Calculated properties

[PBE+MBD-FI] GeF4 in I-43m, scheme: MBD-FI, parts: molecules: volume from PBE with the MBD-FI many-body dispersion correction = 17.92 A^3/atom, crystal lattice energy at the PBE+MBD-FI level = 31.3 kJ mol⁻¹; vs experiment: volume = 16.50 Å³/atom (diffraction)